Within r2SCAN+SOC, Ag$_{3}$FrS$_{2}$ (space group P$\bar{3}$m1) is found to have a calculated smallest direct gap of 2.568 eV. S$_{3}$Se$_{3}$Sn$_{2}$Ti (space group P3m1) was studied in HSE06+D3(BJ), where its calculated smallest direct gap equals 1.147 eV. KRb3Pt2H4 (space group P-4m2) was studied in GGA-PBEsol, where its calculated smallest direct gap equals 1.823 eV. Mo$_{2}$O$_{8}$Zr (space group C2/c) (-0.75% uniaxial strain along [001]) was studied in HSE06, where its calculated smallest direct gap equals 4.467 eV. Within GGA-PBEsol, Cs2GeF2Cl4 (space group I4/mmm) (+1% biaxial strain in the (001) plane) is found to have a calculated smallest direct gap of 3.095 eV. Cd$_{4}$Mg$_{2}$S$_{3}$Se$_{3}$ (space group P3m1) (+1% biaxial strain in the (0001) plane) was studied in LDA (remark: doubtful: the cell may not be fully relaxed), where its calculated smallest direct gap equals 0.950 eV. Within RS-DDH, LiO (space group P4$_{2}$/mnm) (at 3 GPa) is found to have a calculated smallest direct gap of 8.124 eV. When LiO (P63/mmc) at ambient pressure is measured, the optical gap is 3.0 eV (powder, 295 K, UV/Vis diffuse reflectance). CdTiO3 (space group Cmc21) (on the lattice of ZnTiO3) was studied in HSE12, where its calculated smallest direct gap equals 4.404 eV. As measured, unstrained CdTiO3 (Pnma) has a band gap of 2.8 eV (powder, diffuse reflectance). O$_{2}$Sn (space group Cc) was studied in B1WC, where its calculated smallest direct gap equals 3.901 eV. Experiment gives O2Sn (rutile, P42/mnm) a band gap of 3.8 eV (powder, UV-vis-NIR diffuse reflectance). Ba$_{4}$GeS$_{4}$Se$_{4}$Si (space group Pm) (+1.5% uniaxial strain along [010]) was studied in DD-RSH-CAM, where its calculated smallest direct gap equals 3.909 eV. Hf2SnSe6 (space group P-3m1) (+0.5% biaxial strain in the (0001) plane) was studied in HSE06+D3, where its calculated smallest direct gap equals 1.845 eV, its ΔE vs. the undeformed cell equals 0.522 meV/atom and its average in-plane stress (tensile positive) equals 0.686 GPa. Within rev-vdW-DF2, BaFSe$_{2}$Y (space group P4/mmm) (-1% biaxial strain in the (001) plane) is found to have a calculated smallest direct gap of 1.737 eV. Within HSE06, AuCuS (space group Cmcm) (on the lattice of AgCuS) is found to have a calculated smallest direct gap of 1.393 eV. Al$_{3}$GaN$_{4}$ (space group C2/m) (-3% biaxial strain in the (001) plane) was studied in HSE06, where its calculated smallest direct gap equals 5.516 eV. As measured, Al0.75Ga0.25N (alloy, wurtzite, P63mc) has a band gap of 5.25 eV (film, 300 K, deep-UV photoluminescence). C$_{2}$SiTi (space group P3m1) (at 12 GPa) was studied in r²SCAN, where its calculated smallest direct gap equals 1.183 eV. Within B3PW91, CuNaS (space group P4/nmm) is found to have a calculated smallest direct gap of 1.952 eV. K$_{3}$SbTe$_{3}$ (space group R3m) was studied in GW (G0W0@r2SCAN), where its calculated smallest direct gap equals 1.969 eV. BiCaClS$_{2}$ (space group C2/m) was studied in HSE06, where its calculated smallest direct gap equals 2.961 eV, its m$_{h}$* (harmonic average over directions) equals 1.786 m_0, its arithmetic mean of the Voigt and Reuss shear moduli equals 16.08 GPa, its isotropic Young's modulus in the Voigt–Reuss–Hill (VRH) scheme equals 40.31 GPa, its Hill-averaged Poisson ratio equals 0.253 and its v$_{L}$ (polycrystal) equals 3.373 km/s. ScGa2AlN4 (space group Amm2) (+1.5% uniaxial strain along [100]) was studied in rSCAN, where its calculated smallest direct gap equals 3.200 eV. InCdF3 (space group Pm-3m) (on the lattice of InZnF3) was studied in GW (G0W0@r2SCAN), where its calculated smallest direct gap equals 5.192 eV. Within HSE06, Al$_{2}$BiInP$_{2}$ (space group Cm) is found to have a calculated smallest direct gap of 1.165 eV. Within MS2, Ba$_{2}$O$_{6}$RhV (space group Fm$\bar{3}$m) is found to have a calculated smallest direct gap of 0.836 eV. Within LDA, Cl$_{4}$Cu$_{2}$Zn (space group P$\bar{4}$2m) is found to have a calculated smallest direct gap of 1.381 eV. Within HSE06, AgO$_{4}$ScSn (space group I$\bar{4}$) is found to have a calculated smallest direct gap of 3.244 eV. Within HSE06, CsHg$_{2}$Li$_{2}$RbSe$_{4}$ (space group Cmm2) (on the lattice of CsRbLi2Hg2Te4) is found to have a calculated smallest direct gap of 2.802 eV. Within SCAN0, ScInGaN3 (space group P3m1) (at 12 GPa) is found to have a calculated smallest direct gap of 4.306 eV. Within r2SCAN+SOC, SiGe (space group Pmma) is found to have a calculated smallest direct gap of 0.760 eV. Within GLLB-SC, Br$_{6}$PbPd (space group R$\bar{3}$m) is found to have a calculated smallest direct gap of 0.698 eV. Within HSE06, FrRbK2OCl2 (space group I4mm) is found to have a calculated smallest direct gap of 2.181 eV. Cs2TeBr4I2 (space group C2/m) was studied in HSE06, where its calculated smallest direct gap equals 2.551 eV. HgMgP$_{4}$Sn$_{2}$ (space group I$\bar{4}$) was studied in DD-RSH-CAM, where its calculated smallest direct gap equals 1.265 eV. Within LC-ωPBE, MgO (space group Fm$\bar{3}$m) (+1% uniaxial strain along [111]) is found to have a calculated smallest direct gap of 12.20 eV, a ΔE vs. the undeformed cell of 0.984 meV/atom and a uniaxial stress (tension positive) of 3.656 GPa. Experimentally, unstrained MgO (Fm-3m) has a band gap of 7.77 eV.